Simulation summary

r2SCAN+rVV10 gives VSnKO4 (P213, no. 198) a magnetic moment of 0.00 μB per atom.
r2SCAN with independent particles and HSE06's gap, at 589 nm predicts that Zn2GeMo2O8 (P63cm, no. 185) has a refractive-index anisotropy Δn at 589 nm (when below the direct energy gap) of 0.481 and a refractive index at 589 nm (for photon energies below the direct gap) of 2.52.
r2SCAN+rVV10 predicts that BS (C2/m) has a maximum eigenvalue of the hole effective-mass tensor of 2.81 m0, a vertical energy spacing from the valence band edge to the next band below of 0.60 eV, a minimum energy separation to the next conduction band for states near the CBM of 0.31 eV and a minimum splitting between the top two valence bands near the VBM of 0.50 eV. As measured, BS (R-3m) has a hole mass of 0.93 m_e (in the basal plane, 295 K, micro-ARPES).
r2SCAN+rVV10 predicts that SnKSb (P63mc, no. 186) has a density ρ of 4.26 g/cm³ and an atomization energy per atom of 2.80 eV/atom.